rhombohedral Cd₂Zn₅S₇ (space group R3m)
functional: HSE06
calculated band gap: 2.6 eV

rhombohedral Ga₅P₃Sb₂ (space group R3m), +1.6% uniaxial strain along [11-20]
functional: HISS
calculated band gap: 0.7 eV

orthorhombic Cu₂ZnSnS₂Te₂ (space group Fmm2)
functional: r²SCANh
calculated band gap: 0.4 eV

tetragonal Rb₄OSe (space group P4/mmm)
functional: HSE06
calculated band gap: 2.1 eV

cubic W₆PtGa (space group Pm-3)
functional: HSE06
calculated band gap: 0.0 eV

theta-manganese mononitride, +3% uniaxial strain along [110], other dimensions held
functional: HSE06
calculated band gap: 0.0 eV

tetragonal NbAs (niobium arsenide) (space group P4/nmm), on the lattice of HfAs
functional: HISS
calculated band gap: 0.0 eV
experiment: unstrained NbAs (I41md): band gap 0 eV (metallic, no gap)

MgZn4SeTe4 (space group Imm2), -1.2% uniaxial strain along [001]
functional: M06-SX
calculated band gap: 2.4 eV